* Cu4As [I4/m]: LDA average DOS within approximately ±0.2 eV of the Fermi level 0.289 states/eV per atom
* ordered In0.5Al0.5BP2 [Pmm2]: PET-OMat-S (machine-learned potential) shear modulus (VRH average) 57.99 GPa, modulus of elasticity (Hill average) 145.7 GPa, Poisson's ratio (Voigt–Reuss–Hill average) 0.256, calculated Vickers hardness (empirical relation) 8.757 GPa, polycrystalline P-wave velocity 7.098 km/s, speed of sound (shear waves, polycrystal) 4.064 km/s
* Au1 B1 [P-3m1]: MS0 mean atomic volume 12.5 Å3/atom
* ordered In0.2Ga0.8N [Imm2]: PBEsol electron effective mass 0.12 mₑ
* Cd3 P3 S2 Sc3 Se1 [Cm]: HSE06 volumetric mass density 3.740 g cm⁻³, mean distance to the closest neighbouring atom 2.521 angstrom, lattice constant a 7.281 angstrom, lattice parameter b 12.62 angstrom, c-axis length 7.259 angstrom, cell angle beta (conventional cell) 109.5 deg
* Al5P4As [I-4], at 1 GPa: PBEsol mean atomic volume 20.7 Å3/atom
* In2O3 [Pbcn], +1.5% biaxial strain in the (010) plane: PBEsol (remark: without LO-TO splitting) highest Γ-point phonon frequency 580 1/cm; vs lab value: In2O3 (Ia-3): highest zone-centre phonon 636 cm⁻¹ (at 10 K, by Raman spectroscopy, on a single crystal)
* Rh2ZnIn [P4/mmm], +2% biaxial strain in the (110) plane, other dimensions held: r²SCAN (remark: without LO-TO splitting) highest Γ-point phonon frequency 193 1/cm